First-principles data

| formula | measured | theory | formation energy [eV per atom] |
|---|---|---|---|
| ε-GaSe | formation enthalpy = -159 kJ/mol (298 K) | optB86b-vdW | -0.6 |